With hybrid DFT (HSE06), we obtain for Ag2OsCl6 [R-3] a calculated smallest direct band-gap energy Eg,dir of 1.48 eV.
Experimentally, YBiO3 (defective fluorite-type cubic, Fm-3m) has a smallest direct gap of 3.6 eV (film, spectroscopic ellipsometry and optical transmission). Calculations on YBiO3 [C2/m] with DFT (r2SCAN) yield a calculated smallest direct band-gap energy Eg,dir of 3.25 eV and a calculated Eg^SOC of 2.48 eV.